First-principles data

## Ag8Hg4Ge4PS15 in #8
r²SCAN results
lattice constant a: 24.65 Å
lattice constant b: 7.926 Å
lattice constant c: 7.993 Å

## Ba2WO3F4 in Cc
HSE results
calculated widest gap near the Fermi level: 5.388 eV
calculated gap between filled and empty levels: 5.388 eV

## Sc4Bi2O in #139
MACE-MPA-0 (machine-learned potential) results
shear modulus (Hill average): 22.83 GPa
Young's modulus (Hill average): 61.79 GPa
elastic constant C11: 101.8 GPa
elastic constant C12: 42.77 GPa
elastic constant C13: 53.23 GPa
elastic constant C33: 140.1 GPa

## UMoC2(100) slab in #62, 11.2 Å thick
PBEsol+D3(BJ)-ATM+SOC results
work function: 3.78 eV

## Mn4Fe3RuNi4Ga4 in #215
HSE results
calculated band gap: 0.00 eV

## chalcopyrite AgGaSe2 in I-42d
r²SCANh results
volume: 24.8 Å³/atom
observed: volume = 24.26 Å³/atom (diffraction)

## ScPt2In, (110) film, about 7 Å thick, with Sn for the outermost In
HSE12s+SOC results
remark: doubtful
density of states within about 0.2 eV of the Fermi level: 0.323 states/eV per atom

## MnFe2Pt2Ni5 in #12, neutral missing Pt atom (VPt), supercell size: 30 atoms
r²SCAN results
density of states within about 0.4 eV of the Fermi level: 0.571 states/eV per atom
spin polarisation near the Fermi level: -46.90 %
net spin moment of the cell: 43.26 μB
largest spin moment on one atom: 3.748 μB